{"compound": "MgMn2P2O8F2", "space_group": "P-1", "method": "r2SCAN+U", "second-order elastic constant C11 [GPa]": 212, "second-order elastic constant C12 [GPa]": 44.9, "second-order elastic constant C13 [GPa]": 59.0, "second-order elastic constant C22 [GPa]": 242, "second-order elastic constant C23 [GPa]": 57.1, "second-order elastic constant C33 [GPa]": 122}
{"compound": "C22H12N4", "space_group": "P-1", "measured": "volume = 10.80 Å³/atom (100 K, diffraction)", "method": "r2SCAN+rVV10", "average volume per atom [Å^3/atom]": 10}
{"compound": "AlPtRhNi", "space_group": "I-4m2", "method": "r²SCAN", "average Ni Bader charge [e]": 0.26, "average Rh Bader charge [e]": -0.86, "average Pt Bader charge [e]": -1.50, "average Al Bader charge [e]": 2.10}
{"compound": "Zn3TiMg2", "space_group": "P4/mmm", "method": "r²SCAN", "plasma frequency ωp [eV]": 4.32, "vF,rms [×10⁵ m/s]": 5.38, "interconnect figure of merit ρλ [×10⁻¹⁶ Ω m²]": 15.3, "minimum unscreened plasma frequency [eV]": 3.46, "ħω_p (max) [eV]": 4.69, "ρλ along the most favorable axis [×10⁻¹⁶ Ω m²]": 13.3}
{"compound": "La4Ir2Ag", "space_group": "R-3m", "method": "r2SCAN+rVV10", "volume-normalized absorption cross section of a small nanosphere in water (400–700 nm) [μm²/μm³]": 20, "volume-normalized absorption cross section of a small nanosphere in water (700–1350 nm) [μm²/μm³]": 5.8}
{"compound": "Al3PdCo2", "space_group": "P4/mmm", "method": "r²SCAN", "remark": "metallic, and in good metals electrons carry most of the heat", "ratio of bulk to shear moduli (K/G)": 1.77, "longitudinal speed of sound [km s⁻¹]": 6.69, "vt [km s⁻¹]": 3.80, "vm [km s⁻¹]": 4.22, "Debye temperature θD [K]": 543, "κ_min [W/(m·K)]": 1.5}
{"compound": "La2Mo3O12", "space_group": "P-421m", "method": "r2SCAN+SOC", "valence-band spin splitting Δv [meV]": 0.00, "spin splitting ΔCB [meV]": 0.00}
{"compound": "LaCoNi2Ga4", "space_group": "R-3m", "method": "r²SCAN", "nearest-neighbour Co–Ga distance [Å]": 2.45, "nearest-neighbour Ni–Ga distance [Å]": 2.45, "nearest-neighbour La–Ga distance [Å]": 3.11}
{"compound": "NbLaRa2O6", "space_group": "C2/m", "method": "r²SCAN", "density of states effective mass for electrons [m_e]": 1.4, "effective density of states for electrons at T = 300 K [cm^-3]": 3.9e+19, "energy distance from the lowest conduction band to the next [eV]": 0.73, "hole mass [m_e]": 3.3, "hole density-of-states effective mass [m_e]": 9.7, "VB effective density of states at 300 K [cm^-3]": 7.6e+20}
{"compound": "TeSe", "space_group": "Pmmn", "method": "r2SCAN+rVV10", "Bader volume averaged over Te sites [Å3]": 35.9, "Bader volume averaged over Se sites [Å3]": 31.7}
{"compound": "Ir5Mo4V", "space_group": "P4/mmm", "method": "r²SCAN", "wavelength of the reflectance dip [nm]": 600, "dip reflectivity R_dip [%]": 60}
{"compound": "AuSn5Te4", "space_group": "I4/mmm", "method": "r2SCAN+rVV10", "imaginary dielectric function ε2 (interband only) at 3 eV": 14, "imaginary dielectric function ε2 (interband only) at 5 eV": 3.7}
{"compound": "Pd2AgF6", "space_group": "C2/m", "method": "r²SCAN", "band gap pressure coefficient [meV/GPa]": -37.2, "calculated dE_g/d ln V [eV]": 0.57, "calculated direct-gap volume deformation potential aV [eV]": 0.64, "d ln μ/d ln V of the magnetic moment μ": 0.17, "K [GPa]": 15.4}
{"compound": "WTbC2", "space_group": "Pnma", "method": "r²SCAN", "average volume per atom [Å^3/atom]": 13}
{"compound": "Sc6Ni5Ga", "space_group": "Cmmm", "method": "r²SCAN", "volume-normalized absorption cross section of a small nanosphere in water (400–700 nm) [μm²/μm³]": 18, "volume-normalized absorption cross section of a small nanosphere in water (700–1350 nm) [μm²/μm³]": 11}
{"compound": "SnAlAgS4", "space_group": "Imma", "method": "r2SCAN+SOC", "valence-band spin splitting Δv [meV]": 0.00, "valence-band spin-splitting coefficient α [eV Å]": 0.00, "spin splitting ΔCB [meV]": 0.00, "conduction-band spin-splitting constant α [eV Å]": 0.00}
{"compound": "Tl4Pa3SbO12", "space_group": "Im-3m", "method": "r²SCAN", "CBM effective mass [m_e]": 2.40}
{"compound": "HfCuNaSe3", "space_group": "Pnma", "measured": "HfCuNaSe3 (P21/m): band gap = 1.3 eV (powder, diffuse reflectance)", "method": "r²SCAN", "calculated spin-orbit-corrected direct band-gap energy [eV]": 0.58}
{"compound": "In2AuEu", "space_group": "Cmcm", "method": "r²SCAN", "second-order elastic constant C44 [GPa]": 31.7, "second-order elastic constant C55 [GPa]": 53.2, "second-order elastic constant C66 [GPa]": 24.3}
{"compound": "L12 Pt3Y", "method": "r²SCAN", "4d-projected local density of states at the Fermi level per eV per yttrium atom": 0.27, "5d-projected local density of states at the Fermi level per eV per platinum atom": 0.74}
{"compound": "Tc3Ta5", "space_group": "P4/mmm", "method": "r²SCAN", "ρλ along the worst axis [×10⁻¹⁶ Ω m²]": 22.5}
{"compound": "Ga3Rh4MgY2", "space_group": "P-4m2", "method": "r²SCAN", "imaginary dielectric function ε2 (interband only) at 3 eV": 12, "imaginary dielectric function ε2 (interband only) at 5 eV": 5.6}
{"compound": "Li2CaZrS4", "space_group": "P2/m", "method": "HSE", "calculated smallest valence-to-conduction band separation at the same k-point [eV]": 1.87, "calculated electronic band gap Eg with SOC included [eV]": 1.84}
{"compound": "PaAcSi2O8", "space_group": "I-4m2", "method": "r²SCAN", "average volume per atom [Å^3/atom]": 14}